First-principles data

We ran DFT (r2SCAN) on eta2-AlCu (C2/m) and found that its density of states within about 0.2 eV of the Fermi level is 0.196 states/eV per atom.
We ran DFT-PBEsol on Co3NiSi4 (R3) (at 4 GPa) and found that its density of states within about 0.2 eV of the Fermi level is 0.383 states/eV per atom.
When β-Co is calculated with DFT (LDA) (remark: doubtful), the density of states within about 0.2 eV of the Fermi level is 1.110 states/eV per atom, the spin polarisation near the Fermi level is -70.62 %, the shear modulus (Hill average) is 132.0 GPa, the Young's modulus (Hill average) is 343.0 GPa, the elastic constant C11 is 390.6 GPa and the elastic constant C12 is 232.0 GPa. Experiment gives Co (Fm-3m) a Young's modulus of 199.7 GPa (β (fcc), 298 K), a C11 of 225 GPa (298 K) and a C12 of 160 GPa (298 K). Experiment gives Co (P63/mmc) a shear modulus of 79 GPa.
We ran DFT-PBE on Pb2BiTaO6 (P4/mmm) (on the lattice of Ba2BiTaO6) (remark: doubtful) and found that its density of states within about 0.2 eV of the Fermi level is 0.142 states/eV per atom.